rhombohedral AsTe2 (R-3m) was studied in r²SCAN+D3(BJ) (remark: doubtful), where its unit cell dimension c equals 36.62 angstrom.

Within HSE06+D3, rhombohedral nitrogen (N) (R-3c) (remark: doubtful: two programs disagree under rev-vdW-DF2) is found to have a unit cell dimension c of 13.02 angstrom.

tetragonal TiMo5Ir2 (P-4m2) (+3% uniaxial strain along [100]) was studied in r2SCAN meta-GGA, where its unit cell dimension c equals 4.912 angstrom, its ρ_calc equals 12.12 g cm⁻³, its nearest-neighbor distance averaged over all atoms equals 2.547 angstrom, its minimum first-shell coordination distance d_min of Mo equals 2.447 angstrom, its distance from Mo to its farthest first-shell neighbor equals 3.113 angstrom and its mean transverse strain ε_trans equals -0.681 %.

Ba2HfGeO6 (P4/mmm) (+2% uniaxial strain along [100]) was studied in DFT (PBEsol), where its unit cell dimension c equals 7.871 angstrom, its ρ_calc equals 7.757 g cm⁻³, its nearest-neighbor distance averaged over all atoms equals 2.132 angstrom, its minimum first-shell coordination distance d_min of O equals 1.847 angstrom, its distance from O to its farthest first-shell neighbor equals 2.081 angstrom and its mean transverse strain ε_trans equals -0.443 %.

trigonal Na2LiRhH6 (P-3m1) was studied in DFT (PBEsol) (remark: doubtful), where its unit cell dimension c equals 4.940 angstrom.

tetragonal Mg2ZnO3 (I4/mmm) (+1% biaxial strain in the (100) plane) was studied in DFT (PBEsol), where its unit cell dimension c equals 12.80 angstrom, its ρ_calc equals 4.661 g cm⁻³, its nearest-neighbor distance averaged over all atoms equals 2.121 angstrom, its minimum first-shell coordination distance d_min of Mg equals 2.119 angstrom, its distance from Mg to its farthest first-shell neighbor equals 2.130 angstrom and its (100) out-of-plane strain equals -0.560 %.

Within HSE06 hybrid DFT, tetragonal SiGe (P-4m2) (+1% biaxial strain in the (100) plane) is found to have a unit cell dimension c of 11.19 angstrom, a ρ_calc of 3.860 g cm⁻³, a nearest-neighbor distance averaged over all atoms of 2.400 angstrom, a minimum first-shell coordination distance d_min of Ge of 2.408 angstrom, a distance from Ge to its farthest first-shell neighbor of 2.454 angstrom and a (100) out-of-plane strain of -0.403 %.

Within r2SCAN meta-GGA, tetragonal tantalum arsenide (TaAs) (I41md) (+2% uniaxial strain along [100]) is found to have a unit cell dimension c of 11.67 angstrom, a ρ_calc of 12.17 g cm⁻³, a nearest-neighbor distance averaged over all atoms of 2.613 angstrom, a minimum first-shell coordination distance d_min of As of 2.605 angstrom, a distance from As to its farthest first-shell neighbor of 2.629 angstrom and a mean transverse strain ε_trans of -0.714 %. Experimentally, unstrained TaAs (tetragonal NbAs-type, I41md) has a = 3.437, c = 11.646 Å (300 K, powder XRD).

Within r2SCAN meta-GGA, tetragonal Sc3Ni2Ag (P4/mmm) (-2.4% biaxial strain in the (100) plane) is found to have a unit cell dimension c of 9.782 angstrom, a ρ_calc of 5.974 g cm⁻³, a nearest-neighbor distance averaged over all atoms of 2.753 angstrom, a minimum first-shell coordination distance d_min of Ag of 2.929 angstrom, a distance from Ag to its farthest first-shell neighbor of 3.357 angstrom and a (100) out-of-plane strain of 2.599 %.

hexagonal Sr2PdLiAs2 (P-6m2) (+1% uniaxial strain along [010]) was studied in r2SCAN meta-GGA, where its unit cell dimension c equals 8.622 angstrom, its ρ_calc equals 5.113 g cm⁻³, its nearest-neighbor distance averaged over all atoms equals 2.767 angstrom, its minimum first-shell coordination distance d_min of As equals 2.511 angstrom, its distance from As to its farthest first-shell neighbor equals 2.527 angstrom and its mean transverse strain ε_trans equals -0.242 %.

tetragonal HfRu5Si4 (P4/mmm) was studied in r2SCAN meta-GGA (remark: doubtful), where its unit cell dimension c equals 15.20 angstrom.

Within r²SCAN+D3(BJ), triclinic C32H34N2O2S2 (P-1) (remark: doubtful: two programs disagree under rVV10) is found to have a unit cell dimension c of 15.84 angstrom. As measured, it has a = 5.055, b = 8.317, c = 16.473 Å (single crystal, 173 K, single-crystal X-ray diffraction, on the paper's own axes).

tetragonal PbGe9 (I-4m2) (-0.5% biaxial strain in the (100) plane) was studied in r2SCAN meta-GGA, where its unit cell dimension c equals 29.02 angstrom, its ρ_calc equals 5.882 g cm⁻³, its nearest-neighbor distance averaged over all atoms equals 2.489 angstrom, its minimum first-shell coordination distance d_min of Pb equals 2.659 angstrom, its distance from Pb to its farthest first-shell neighbor equals 2.659 angstrom and its (100) out-of-plane strain equals 0.290 %.

VMoNi8 (P4/m) (+0.8% uniaxial strain along [100]) was studied in r2SCAN meta-GGA, where its unit cell dimension c equals 3.474 angstrom, its ρ_calc equals 9.240 g cm⁻³, its nearest-neighbor distance averaged over all atoms equals 2.472 angstrom, its minimum first-shell coordination distance d_min of Ni equals 2.462 angstrom, its distance from Ni to its farthest first-shell neighbor equals 2.561 angstrom and its mean transverse strain ε_trans equals -0.295 %.

Within r2SCAN meta-GGA, Cu2Al5 (I4/mmm) (-0.75% biaxial strain in the (100) plane) is found to have a unit cell dimension c of 25.83 angstrom, a ρ_calc of 4.343 g cm⁻³, a nearest-neighbor distance averaged over all atoms of 2.632 angstrom, a minimum first-shell coordination distance d_min of Cu of 2.529 angstrom, a distance from Cu to its farthest first-shell neighbor of 2.804 angstrom and a (100) out-of-plane strain of 0.638 %.

hexagonal Y6NiGe2 (P-62m) (-1% biaxial strain in the (10-10) plane) was studied in r2SCAN meta-GGA, where its unit cell dimension c equals 4.188 angstrom, its ρ_calc equals 5.463 g cm⁻³, its nearest-neighbor distance averaged over all atoms equals 2.991 angstrom, its minimum first-shell coordination distance d_min of Y equals 2.881 angstrom, its distance from Y to its farthest first-shell neighbor equals 3.515 angstrom and its (10-10) out-of-plane strain equals 1.174 %.

VNbO5 (P4/nmm) (+1.5% uniaxial strain along [100]) was studied in r²SCAN+D3(BJ), where its unit cell dimension c equals 3.959 angstrom, its ρ_calc equals 4.062 g cm⁻³, its nearest-neighbor distance averaged over all atoms equals 1.780 angstrom, its minimum first-shell coordination distance d_min of V equals 1.610 angstrom, its distance from V to its farthest first-shell neighbor equals 1.610 angstrom and its mean transverse strain ε_trans equals -0.807 %.

Within DFT (PBEsol), tetragonal MoNiCuAl (P4mm) (-1% biaxial strain in the (100) plane) is found to have a unit cell dimension c of 6.809 angstrom, a ρ_calc of 8.148 g cm⁻³, a nearest-neighbor distance averaged over all atoms of 2.503 angstrom, a minimum first-shell coordination distance d_min of Al of 2.436 angstrom, a distance from Al to its farthest first-shell neighbor of 2.737 angstrom and a (100) out-of-plane strain of 1.081 %.

Within r2SCAN meta-GGA, TiAu4 (I4/m) (+1% uniaxial strain along [100]) is found to have a unit cell dimension c of 3.944 angstrom, a ρ_calc of 16.34 g cm⁻³, a nearest-neighbor distance averaged over all atoms of 2.804 angstrom, a minimum first-shell coordination distance d_min of Ti of 2.835 angstrom and a distance from Ti to its farthest first-shell neighbor of 2.937 angstrom. In the lab, unstrained TiAu4 (NiMo4 type, I4/m) shows c = 3.976 Å.

Within HSE06 hybrid DFT, tetragonal magnesium acetylide (MgC2) (P42/mnm) (+1.5% biaxial strain in the (100) plane) is found to have a unit cell dimension c of 5.016 angstrom, a ρ_calc of 2.080 g cm⁻³, a nearest-neighbor distance averaged over all atoms of 1.547 angstrom, a minimum first-shell coordination distance d_min of C of 1.244 angstrom, a distance from C to its farthest first-shell neighbor of 1.244 angstrom and a (100) out-of-plane strain of -1.643 %. Experimentally, unstrained MgC2 (tetragonal, P42/mnm) has a = 3.92, c = 5.02 Å and a density of 2.07 g/cm³.

tetragonal La2TiZnAs2O2 (P-4m2) (-1.5% uniaxial strain along [100]) was studied in r2SCAN meta-GGA, where its unit cell dimension c equals 9.288 angstrom, its ρ_calc equals 6.214 g cm⁻³, its nearest-neighbor distance averaged over all atoms equals 2.456 angstrom, its minimum first-shell coordination distance d_min of As equals 2.548 angstrom, its distance from As to its farthest first-shell neighbor equals 2.567 angstrom and its mean transverse strain ε_trans equals 0.435 %.

Ti2TaVN2 (P4mm) (-1% biaxial strain in the (100) plane) was studied in r2SCAN meta-GGA, where its unit cell dimension c equals 7.399 angstrom, its ρ_calc equals 8.335 g cm⁻³, its nearest-neighbor distance averaged over all atoms equals 2.000 angstrom, its minimum first-shell coordination distance d_min of Ta equals 2.079 angstrom, its distance from Ta to its farthest first-shell neighbor equals 2.079 angstrom and its (100) out-of-plane strain equals 0.925 %.

rhombohedral NaTbSe2 (R-3m) (+3% biaxial strain in the (11-20) plane) was studied in DFT (PBEsol), where its unit cell dimension c equals 21.25 angstrom, its ρ_calc equals 5.362 g cm⁻³, its nearest-neighbor distance averaged over all atoms equals 2.911 angstrom, its minimum first-shell coordination distance d_min of Se equals 2.862 angstrom, its distance from Se to its farthest first-shell neighbor equals 3.142 angstrom and its (11-20) out-of-plane strain equals -1.484 %. In the lab, unstrained NaTbSe2 (α-NaFeO2 type, R-3m) shows a = 4.142, c = 20.8 Å (hexagonal axes).

tetragonal Sr4Ir4Ga2SiGe (I4mm) (+2.4% uniaxial strain along [100]) was studied in r2SCAN meta-GGA, where its unit cell dimension c equals 15.10 angstrom, its ρ_calc equals 8.004 g cm⁻³, its nearest-neighbor distance averaged over all atoms equals 2.700 angstrom, its minimum first-shell coordination distance d_min of Si equals 2.405 angstrom, its distance from Si to its farthest first-shell neighbor equals 2.405 angstrom and its mean transverse strain ε_trans equals -0.811 %.

Within HSE06 hybrid DFT, hexagonal La3CuZrS7 (P63) (-1.2% biaxial strain in the (10-10) plane) is found to have a unit cell dimension c of 6.590 angstrom, a ρ_calc of 4.651 g cm⁻³, a nearest-neighbor distance averaged over all atoms of 2.461 angstrom, a minimum first-shell coordination distance d_min of Zr of 2.391 angstrom, a distance from Zr to its farthest first-shell neighbor of 2.445 angstrom and a (10-10) out-of-plane strain of 1.216 %.

Within r2SCAN meta-GGA, Be4MgTe5 (I-4m2) (remark: doubtful: two programs disagree under PBEsol) is found to have a unit cell dimension c of 29.60 angstrom.

In5C3N (P63mc) (+0.75% biaxial strain in the (10-10) plane) was studied in r2SCAN meta-GGA, where its unit cell dimension c equals 25.53 angstrom, its ρ_calc equals 6.810 g cm⁻³, its nearest-neighbor distance averaged over all atoms equals 2.201 angstrom, its minimum first-shell coordination distance d_min of In equals 2.144 angstrom, its distance from In to its farthest first-shell neighbor equals 2.492 angstrom and its (10-10) out-of-plane strain equals -0.603 %.

trigonal In4Ga2Se5S (P3m1) was studied in HSE06+D3 (remark: doubtful: the cell may not be fully relaxed), where its unit cell dimension c equals 25.19 angstrom.

Within r2SCAN meta-GGA, tetragonal Ni4Cu3Zn (I4/mmm) (-2.4% biaxial strain in the (100) plane) is found to have a unit cell dimension c of 10.95 angstrom, a ρ_calc of 9.495 g cm⁻³, a nearest-neighbor distance averaged over all atoms of 2.370 angstrom, a minimum first-shell coordination distance d_min of Ni of 2.361 angstrom, a distance from Ni to its farthest first-shell neighbor of 2.446 angstrom and a (100) out-of-plane strain of 1.630 %.

tetragonal CaPd2SiP (I4mm) (+1% uniaxial strain along [100]) was studied in r2SCAN meta-GGA, where its unit cell dimension c equals 9.863 angstrom, its ρ_calc equals 6.079 g cm⁻³, its nearest-neighbor distance averaged over all atoms equals 2.497 angstrom, its minimum first-shell coordination distance d_min of Si equals 2.236 angstrom, its distance from Si to its farthest first-shell neighbor equals 2.452 angstrom and its mean transverse strain ε_trans equals -0.269 %.

Within r2SCAN meta-GGA, hexagonal nickel nitride (-3% uniaxial strain along [11-20]) is found to have a unit cell dimension c of 4.296 angstrom, a ρ_calc of 8.251 g cm⁻³, a nearest-neighbor distance averaged over all atoms of 1.857 angstrom, a minimum first-shell coordination distance d_min of Ni of 1.852 angstrom, a distance from Ni to its farthest first-shell neighbor of 1.872 angstrom and a mean transverse strain ε_trans of 1.140 %. Experimentally, unstrained Ni3N (P6322) has a = 4.63, c = 4.31 Å. Experimentally, unstrained Ni3N (hexagonal, P6322) has a density of 7.66 g/cm³.

Within r2SCAN meta-GGA, tetragonal Ba2FeF6 (I4/mmm) (spins ferromagnetic) (remark: doubtful) is found to have a unit cell dimension c of 15.43 angstrom.